Calculated properties

We ran r2SCAN shifted to the HSE06 gap on LaAl2AmO6 (Imm2) and found that its refractive index n (λ → ∞) is 2.06, its high-frequency dielectric constant is 4.24, its n(589 nm) is 2.14, its optical anisotropy Δn in the long-wavelength limit is 0.090, its 589 nm birefringence is 0.148 and its νd is 12.
When C13H8Cl4N2 (No. 2) is calculated with r2SCAN+rVV10 shifted to the HSE06 gap, the refractive index n (λ → ∞) is 1.84, the high-frequency dielectric constant is 3.40, the n(589 nm) is 1.91, the optical anisotropy Δn in the long-wavelength limit is 0.394, the 589 nm birefringence is 0.472 and the νd is 16.
We ran r2SCAN shifted to the HSE06 gap on O24 Rb4 Te3 V6 (No. 167) and found that its refractive index n (λ → ∞) is 1.91, its high-frequency dielectric constant is 3.67, its n(589 nm) is 1.97, its optical anisotropy Δn in the long-wavelength limit is 0.022, its 589 nm birefringence is 0.022 and its νd is 23.
We ran r2SCAN shifted to the HSE06 gap on O3 Sn1 Sr1 (No. 167) and found that its refractive index n (λ → ∞) is 1.92, its high-frequency dielectric constant is 3.69, its n(589 nm) is 1.96, its optical anisotropy Δn in the long-wavelength limit is 0.024, its 589 nm birefringence is 0.025 and its νd is 33.
Experimentally, MgB2O4 (phase not stated) has a refractive index of 1.66 (at 589 nm, greatest principal value). When MgB2O4 (Pbcn) is calculated with r2SCAN shifted to the HSE06 gap, the refractive index n (λ → ∞) is 1.61, the high-frequency dielectric constant is 2.59, the n(589 nm) is 1.62, the optical anisotropy Δn in the long-wavelength limit is 0.091, the 589 nm birefringence is 0.094 and the νd is 76.
We ran r2SCAN+rVV10 shifted to the HSE06 gap on C16H12F3NO2 (No. 2) and found that its refractive index n (λ → ∞) is 1.77, its high-frequency dielectric constant is 3.13, its n(589 nm) is 1.85, its optical anisotropy Δn in the long-wavelength limit is 0.157, its 589 nm birefringence is 0.184 and its E_onset (direct absorption, α = 1/μm) is 2.45 eV.
When Fe2 Nb1 Sb2 Ta1 (No. 6) is calculated with r2SCAN shifted to the HSE06 gap, the refractive index n (λ → ∞) is 4.28, the high-frequency dielectric constant is 18.3, the n(589 nm) is 5.58, the optical anisotropy Δn in the long-wavelength limit is 0.002, the 589 nm birefringence is 0.007 and the E_onset (direct absorption, α = 1/μm) is 2.09 eV.
When C8H14O4 (P1) is calculated with r2SCAN+rVV10 shifted to the HSE06 gap, the refractive index n (λ → ∞) is 1.57, the high-frequency dielectric constant is 2.47, the n(589 nm) is 1.58, the optical anisotropy Δn in the long-wavelength limit is 0.067, the 589 nm birefringence is 0.070 and the νd is 73.
When Cu2 Mg1 S8 Sn3 (No. 166) is calculated with r2SCAN shifted to the HSE06 gap, the refractive index n (λ → ∞) is 2.84, the high-frequency dielectric constant is 8.09, the n(589 nm) is 3.33, the optical anisotropy Δn in the long-wavelength limit is 0.015, the 589 nm birefringence is 0.038 and the E_onset (direct absorption, α = 1/μm) is 1.53 eV.
We ran r2SCAN shifted to the HSE06 gap on As1 B1 Ca3 O3 (No. 194) and found that its refractive index n (λ → ∞) is 2.21, its high-frequency dielectric constant is 4.91, its n(589 nm) is 2.39, its optical anisotropy Δn in the long-wavelength limit is 0.109, its 589 nm birefringence is 0.178 and its νd is 8.2.
In experiments on Li2WO4 (R-3), the refractive index is 1.658 (powder, at 589 nm, in the basal plane, grain immersion). When phenacite-type Li2WO4 is calculated with r2SCAN shifted to the HSE06 gap, the refractive index n (λ → ∞) is 1.76, the high-frequency dielectric constant is 3.08, the n(589 nm) is 1.78, the optical anisotropy Δn in the long-wavelength limit is 0.004, the 589 nm birefringence is 0.004 and the νd is 41.
When K2 Mg1 Se6 Zr2 (No. 12) is calculated with r2SCAN+rVV10 shifted to the HSE06 gap, the refractive index n (λ → ∞) is 2.55, the high-frequency dielectric constant is 6.50, the n(589 nm) is 2.96, the optical anisotropy Δn in the long-wavelength limit is 0.307, the 589 nm birefringence is 0.619 and the E_onset (direct absorption, α = 1/μm) is 2.45 eV.